Crystal, Symmetry, Case, Theory, Remark, Atomic volume [Å³/atom], experiment
tetragonal CoInCu2Se4, I-42m, -, hybrid DFT (HSE06), -, 23.1, -
cubic Mg2GeSe4, Fd-3m, -, PBE0, -, 22.8, -
tetragonal CoFe2Ge, P4/mmm, -1% biaxial strain in the (100) plane, r2SCAN+rVV10, -, 12.0, -
orthorhombic silicon monosulfide, Cmc21, -, rVV10, -, 22.4, -
rhombohedral Sn2AgSb, R3m, -, hybrid DFT (HSE06), -, 26.9, -
ZnGePAs, Cc, -, hybrid DFT (HSE06), -, 21.4, -
TlLaHgBr6, P312, at 1 GPa, DFT-LDA, -, 32.6, -
tetragonal InPS4, I-4, +1.5% uniaxial strain along [001], DFT-LDA, -, 22.5, unstrained InPS4 (I-4): volume = 23.87 Å³/atom (diffraction)
tetragonal RuYSi, P4/nmm, -, vdW-DF-cx, -, 18.8, -
KIrS2, R-3m, -, DFT (PBEsol), -, 23.5, -
tetragonal SnCuBaGe2, I4mm, -, AM05, -, 22.6, -
fluorite-type In2Au, -, +0.8% uniaxial strain along [111], HISS, -, 23.5, unstrained In2Au (Fm-3m): volume = 22.91 Å³/atom (diffraction)
monoclinic AlIn3SbAs3, Pm, -, DFT (PBEsol), -, 28.2, -
rhombohedral RhKF6, R-3, at 15 GPa, PET-OMat-S (machine-learned potential), -, 11.3, -
monoclinic LiS8, C2/m, -, rVV10, -, 21.4, -
trigonal HgCd7Te8, P3m1, -, Stillinger-Weber (force field), -, 33.9, -
rhombohedral Na3RbCs2As2, R-3m, -, DFT-LDA, -, 36.1, -
tetragonal Cu2Ag2Ti3Zr, I4mm, -, EAM (force field), doubtful: it relaxed to a cell whose proportions differ from the given one's by over 8%, 16.8, -
hexagonal V3N, P6322, -, r2SCAN+rVV10, -, 11.3, -
Tl2PBi, I-42d, -, DFT (r2SCAN), -, 33.8, -
Be2CdZnSe4, Amm2, -, DFT (r2SCAN), -, 21.2, -
monoclinic Zn2CdMgTe2Se2, C2, -, DFT (PBEsol), -, 27.5, -
hexagonal tribromoborane, P63/m, at 2 GPa, r2SCAN+D3(BJ), -, 26.0, BBr3 (P63/m) at ambient pressure: volume = 30.65 Å³/atom (diffraction)
orthorhombic Bi2Se2Te, Immm, -, DFT-LDA, -, 32.3, Bi2Se2Te (R-3m): volume = 29.43 Å³/atom (diffraction)